| compound | symmetry | system | theory | remark | largest atomic spin magnetic moment [Bohr magnetons] | experiment |
|---|---|---|---|---|---|---|
| NaMnMo2O8 | C2/c | - | PBE+U | - | 3.880 | - |
| tetragonal EuVO4 (europium orthovanadate) | I4_1/amd, tetragonal | - | GGA-PBEsol | - | 5.986 | - |
| hexagonal VSrGe3O9 | P-6c2, hexagonal | - | PBE+U | - | 1.010 | - |
| tetragonal NbFeTlO4 | P4_322, tetragonal | - | r²SCAN | - | 3.670 | - |
| orthorhombic Mo2Eu4LuB7 | Cmmm, orthorhombic | - | PBE+U | - | 6.680 | - |
| rhombohedral FeBiLaScO6 | R3, rhombohedral | +2.4% biaxial strain in the (0001) plane | mBJ | - | 4.104 | - |
| AgFeO2 | Cmcm | +2% uniaxial strain along [100] | vdW-DF-C09 | - | 3.790 | - |
| CdI2-type manganese(II) iodide | - | at 8 GPa | HSE | not the ground state | 4.460 | MnI2 (trigonal, P-3m1) at ambient pressure: ordered moment = 4.6 μB (for Mn, 1.3 K) |
| cubic Zn23Gd6Ge | Fm-3m, cubic | - | PBE+U | - | 6.930 | - |
| Ba3PdMnO6 | R-3c | - | PBE+U | - | 4.590 | - |
| Rb2Fe3GeF12 | C2/m | - | r²SCAN | - | 3.700 | - |
| monoclinic MnPS3 (manganese phosphorus trisulfide) | C2/m, monoclinic | - | rev-vdW-DF2 | - | 4.156 | ordered moment = 4.43 μB (for Mn, by neutron diffraction) |
| trigonal SnVS4 | P3m1, trigonal | -1.5% biaxial strain in the (0001) plane | HSE | - | 1.286 | - |
| monoclinic FeCl2 (ferrous chloride) | C2/m, monoclinic | - | rev-vdW-DF2 | not the ground state | 3.443 | FeCl2 (CdCl2 type, R-3m): ordered moment = 4.5 μB (for Fe, extrapolated to 0 K) |
| trigonal VWSeTe3 | P3m1, trigonal | +1.2% biaxial strain in the (0001) plane | r²SCAN | - | 1.183 | - |
| monoclinic Mn3LiCsO6 | C2, monoclinic | - | r2SCAN+rVV10 | - | 3.593 | - |